Q: What does PBEsol give for BaZn2AlGe in No. 107?
A: The elastic constant C33 is 93.00 GPa, the elastic constant C44 is 49.90 GPa, the νH is 0.238, the aggregate compressional wave velocity VP is 4.327 km s⁻¹, the transverse sound velocity vt of the polycrystalline aggregate is 2.538 km s⁻¹ and the Debye temperature from elastic wave velocities is 302.4 K.

Task: estimate the HSE06 result for a 2D sheet of 14H polytype of lead(II) iodide (2-layer).
Answer: conduction band minimum below the vacuum level 3.65 eV

Task: estimate the HLE17 result for Mn substituting for In (site 2 of 2) in monoclinic InVO4 in C2/m (1 in 4).
Answer: total magnetic moment per cell 4 Bohr magnetons and highest spin magnetic moment among all atomic sites 3.908 Bohr magnetons

Task: estimate the PBEsol result for the (110) surface plane of LaNiCu2 in No. 2 (12.1 Å thick film).
Answer: γ_surf 1.22 J/m^2

Q: What does r2SCAN+rVV10 give for Cr substituting for Ni in Ni2VPO7 in Cm (1 in 6) (remark: doubtful)?
A: The theoretical maximum gap around the Fermi energy is 1.141 eV.

Q: What does r2SCAN give for the (001) surface of Sc5S2 in C2/c (12.4 Å film)?
A: The E_vac − EF is 3.37 eV.

Q: What does PBEsol give for Al2Se2Te in No. 71?
A: The average volume per atom is 23.6 Å³/atom.

Task: estimate the r2SCAN result for the (110) surface plane of TiNbVSn in No. 216 (4.5 Å thick film) (remark: doubtful).
Answer: net magnetic moment μ 0.14 μ_B/atom

Q: What does r2SCAN+SOC give for the (10-10) surface of Sc2Au4ZnGa in R-3m (6.6 Å film)?
A: The theoretical band gap is 0.00 eV.

Task: estimate the PBEsol result for In_Sn in Zn2SnSe4 in No. 121 (substitution level 1/5).
Answer: ΔE_sub 0.35 eV

Task: estimate the r2SCAN result for the (110) surface plane of In3NP2 in No. 36 (11.5 Å thick film).
Answer: γ_surf 0.61 J/m^2

Q: What does r2SCAN+rVV10 give for Cr_W (3-fold site) in Nb2WAlC2 in No. 156 (substitution level 1/8) (remark: doubtful: the cells may differ in a second way, such as a distortion that only some of them made, so their differences needn't come from the stated change)?
A: The average DOS within approximately ±0.4 eV of the Fermi level is 0.397 states/eV per atom.

Task: estimate the HSE06 result for the (110) surface plane of YScPd2 in No. 225 (7.1 Å thick film) (remark: doubtful: it includes the strain energy of another functional's geometry).
Answer: γ_surf 1.11 J/m^2

Q: What does r2SCAN give for neutral Ti_Al in Ti3Fe2Al in No. 123 (24-atom cell, chemical potentials of the pure elements) (remark: doubtful: the cells may be in different spin or electronic states, so their differences needn't come from the stated change)?
A: The formation enthalpy is 0.41 eV.

Task: estimate the vdW-DF result for Mo_Sb in CdSb2O6 in No. 162 (substitution level 1/6).
Answer: theoretical maximum gap around the Fermi energy 1.929 eV and theoretical energy separation between the highest filled and lowest empty states 0.000 eV
Experiment gives undoped CdSb2O6 (P-31m) a band gap of 3.48 eV (powder, diffuse reflectance).

Q: What does r2SCAN give for neutral Mo_Ta (next to 10 Co, 3 Ni and 3 Ta) in Ta2MoCo8Ni in No. 156 (36-atom cell, chemical potentials of the pure elements) (remark: doubtful: it includes the strain energy of another functional's geometry)?
A: The formation enthalpy is 0.67 eV.

Task: estimate the r2SCAN result for In5Te2Se2S in No. 160.
Answer: average volume per atom 26.9 Å³/atom

Q: What does PBEsol give for the (001) surface plane of IrRh2 in No. 141 (5.7 Å thick film)?
A: The γ_surf is 3.13 J/m^2.

Q: What does r2SCAN+SOC give for the (11-20) surface plane of IrF3 (iridium trifluoride) in No. 167 (12.4 Å thick film)?
A: The theoretical band gap is 0.51 eV.

Q: What does PBEsol give for SrMnF6 in No. 166?
A: The bulk modulus K is 62 GPa.

Q: What does HSE06 give for the (110) surface of MgZr3Co2 in P4/mmm (8.6 Å film)?
A: The net magnetic moment μ is 0.24 μ_B/atom.

Task: estimate the r2SCAN result for the (11-20) surface plane of UCuGa in No. 194 (6.9 Å thick film).
Answer: E_vac − EF 3.89 eV

Q: What does AM05 give for the (001) surface plane of LaTiO3 (lanthanum titanium trioxide) in No. 12 (17.5 Å thick film)?
A: The average DOS within approximately ±0.2 eV of the Fermi level is 0.349 states/eV per atom.

Q: What does r2SCAN give for neutral Vac_Mn in V6MnIn in No. 200 (periodic cell with 32 atoms)?
A: The mean outward NN displacement Δr around the defect is 0.106 Å and the maximum change in position of a host atom is 0.129 Å.